Computed values

body-centered cubic Li, at 1 gigapascals by GGA-PBEsol => c44 11.32 GPa, Poisson's ratio (Hill) 0.384; vs measured: Li (Im-3m) at ambient pressure: Poisson's ratio 0.381 (acoustic pulse-echo); Li (bcc, Im-3m) at ambient pressure: C44 10.8 GPa (78 K)
hexagonal BaAuSb in P6₃/mmc, hexagonal by GGA-PBEsol => c44 25.10 GPa, Poisson's ratio (Hill) 0.260, isotropic aggregate VP 3.300 km/s, polycrystalline transverse sound velocity 1.880 km/s, Debye temperature from elastic wave velocities 200.2 K
rhombohedral CdGeN₂ in R3m, rhombohedral by PET-OMAD-S (machine-learned potential) => c44 44.51 GPa, Poisson's ratio (Hill) 0.327, isotropic aggregate VP 5.417 km/s, polycrystalline transverse sound velocity 2.745 km/s, Debye temperature from elastic wave velocities 385.6 K
RbO2 in I4/mmm by DFT-LDA => c44 -1.86 GPa
epsilon-TiH₂ in I4/mmm, tetragonal by PET-MAD-S 1.6 (machine-learned potential) (remark: doubtful: it relaxed to a cell whose proportions differ from the given one's by over 8%) => c44 38.96 GPa, Poisson's ratio (Hill) 0.400, isotropic aggregate VP 6.253 km/s, polycrystalline transverse sound velocity 2.550 km/s, Debye temperature from elastic wave velocities 444.7 K
L21 HfNi₂Al by GGA-PBEsol => c44 56.73 GPa, Poisson's ratio (Hill) 0.363, isotropic aggregate VP 4.986 km/s, polycrystalline transverse sound velocity 2.314 km/s, Debye temperature from elastic wave velocities 324.9 K; vs measured: Debye temperature 287 K (Heusler)
rock salt ScSb, at 3 gigapascals by GGA-PBEsol => c44 22.24 GPa, Poisson's ratio (Hill) 0.295, isotropic aggregate VP 4.827 km/s, polycrystalline transverse sound velocity 2.603 km/s, Debye temperature from elastic wave velocities 301.7 K
hexagonal AgSn₃ in P-6m2, hexagonal by PET-OMat-S (machine-learned potential) => c44 10.75 GPa, Poisson's ratio (Hill) 0.388, isotropic aggregate VP 2.987 km/s, polycrystalline transverse sound velocity 1.278 km/s, Debye temperature from elastic wave velocities 146.4 K
tetragonal LaRu₂Si₂ in I4/mmm, tetragonal by PET-OMAD-S (machine-learned potential) => c44 67.81 GPa, Poisson's ratio (Hill) 0.282, isotropic aggregate VP 5.303 km/s, polycrystalline transverse sound velocity 2.922 km/s, Debye temperature from elastic wave velocities 374.3 K; vs measured: Debye temperature 320 K (polycrystal, calorimetric, low-temperature specific heat)
rock salt CaSe in Fm-3m, cubic, at 3 gigapascals by GGA-PBEsol => c44 27.69 GPa, Poisson's ratio (Hill) 0.243, isotropic aggregate VP 5.284 km/s, polycrystalline transverse sound velocity 3.077 km/s, Debye temperature from elastic wave velocities 352.8 K
hexagonal CaCuN in P6₃/mmc, hexagonal by PET-MAD-S 1.6 (machine-learned potential) => c44 53.94 GPa, Poisson's ratio (Hill) 0.302, isotropic aggregate VP 6.076 km/s, polycrystalline transverse sound velocity 3.235 km/s, Debye temperature from elastic wave velocities 453.2 K
CdAu3 in Pm-3m by DFT-LDA => c44 35.88 GPa, Poisson's ratio (Hill) 0.428, isotropic aggregate VP 3.414 km/s, polycrystalline transverse sound velocity 1.210 km/s, Debye temperature from elastic wave velocities 158.8 K
Au, at 12 gigapascals by GGA-PBEsol => c44 54.83 GPa, Poisson's ratio (Hill) 0.431, isotropic aggregate VP 3.759 km/s, polycrystalline transverse sound velocity 1.312 km/s, Debye temperature from elastic wave velocities 176.0 K; vs measured: Au (Fm-3m) at ambient pressure: C44 42.4 GPa (single crystal, 300 K), Poisson's ratio 0.42 (hard drawn), longitudinal speed of sound 3.25 km/s (polycrystal), transverse speed of sound 1.194 km/s, Debye temperature 165 K (compiled low-temperature limit)
cubic ReO3 in Pm-3m, at 15 GPa by GGA-PBEsol => c44 62.35 GPa, Poisson's ratio (Hill) 0.313, isotropic aggregate VP 8.173 km/s, polycrystalline transverse sound velocity 4.266 km/s, Debye temperature from elastic wave velocities 609.3 K; vs measured: ReO3 (ReO3 type, Pm-3m) at ambient pressure: C44 68 GPa (single crystal, 303 K, free vibration resonance); ReO3 (cubic, Pm-3m) at ambient pressure: Poisson's ratio 0.212 (300 K, Hill average from single-crystal elastic constants, ultrasonic pulse), Debye temperature 544.8 K (single crystal, 300 K, from elastic constants, from Hill average of single-crystal elastic constants, ultrasonic pulse)
rhombohedral GaBP₂ in R3m, rhombohedral by PET-OMAD-S (machine-learned potential) => c44 60.01 GPa, Poisson's ratio (Hill) 0.248, empirically estimated Vickers hardness 9.950 GPa, isotropic aggregate VP 7.191 km/s, polycrystalline transverse sound velocity 4.162 km/s, Debye temperature from elastic wave velocities 551.0 K
tetragonal WMoCuAl₅ in P4/mmm, tetragonal by EAM (force field) => c44 44.85 GPa, Poisson's ratio (Hill) 0.347, isotropic aggregate VP 4.798 km/s, polycrystalline transverse sound velocity 2.324 km/s, Debye temperature from elastic wave velocities 307.4 K
CaWO4 in I41/a by GGA-PBEsol => c44 28.05 GPa, Poisson's ratio (Hill) 0.343, isotropic aggregate VP 4.389 km/s, polycrystalline transverse sound velocity 2.144 km/s, Debye temperature from elastic wave velocities 306.2 K; vs measured: C44 33.7 GPa (scheelite, single crystal, 298 K), Poisson's ratio 0.29, longitudinal speed of sound 4.697 km/s (tetragonal, 293 K, Hill average of single-crystal elastic constants), transverse speed of sound 2.472 km/s (tetragonal, 293 K, Hill average of single-crystal elastic constants), Debye temperature 355 K
tetragonal ordered Zr₀.₅Hf₀.₅C in P4/mmm, tetragonal by PET-OMAD-S (machine-learned potential) => c44 115.0 GPa, Poisson's ratio (Hill) 0.231, isotropic aggregate VP 6.563 km/s, polycrystalline transverse sound velocity 3.883 km/s, Debye temperature from elastic wave velocities 552.0 K
tetragonal TiTaNbC₃ in I4mm, tetragonal by MACE-MPA-0 (machine-learned potential) => c44 179.0 GPa, Poisson's ratio (Hill) 0.235, isotropic aggregate VP 8.143 km/s, polycrystalline transverse sound velocity 4.795 km/s, Debye temperature from elastic wave velocities 712.9 K
rhombohedral Al₄C₃, at 10 gigapascals by PET-OMAD-S (machine-learned potential) => c44 108.1 GPa, Poisson's ratio (Hill) 0.263, isotropic aggregate VP 10.52 km/s, polycrystalline transverse sound velocity 5.964 km/s, Debye temperature from elastic wave velocities 891.5 K
hexagonal ZnTe in P6₃mc, hexagonal by bond-order (force field) => c44 19.42 GPa, Poisson's ratio (Hill) 0.337, isotropic aggregate VP 3.868 km/s, polycrystalline transverse sound velocity 1.916 km/s, Debye temperature from elastic wave velocities 212.4 K; vs measured: ZnTe (F-43m): Poisson's ratio 0.31, longitudinal speed of sound 3.8 km/s (298 K); ZnTe (zincblende, F-43m): Debye temperature 223 K (from elastic constants, low-temperature limit)
hexagonal ordered Hf₀.₇₅Ti₀.₂₅B₂ in P6/mmm, hexagonal by PET-OMAD-S (machine-learned potential) => c44 224.2 GPa, highest Γ-point phonon frequency of the simulation cell 826.9 cm-1, mixing energy relative to TiB₂ and HfB₂ in the P6/mmm structure 15.24 meV atom⁻¹, Poisson's ratio (Hill) 0.144, isotropic aggregate VP 7.226 km/s, polycrystalline transverse sound velocity 4.659 km/s
trigonal NbMoN in P3m1, trigonal by PET-OMat-S (machine-learned potential) => c44 52.26 GPa, Poisson's ratio (Hill) 0.341, isotropic aggregate VP 6.245 km/s, polycrystalline transverse sound velocity 3.071 km/s, Debye temperature from elastic wave velocities 433.8 K
cubic BeTe in F-43m, cubic by GGA-PBE => c44 49.69 GPa, Poisson's ratio (Hill) 0.212, isotropic aggregate VP 4.729 km/s, polycrystalline transverse sound velocity 2.860 km/s, Debye temperature from elastic wave velocities 332.3 K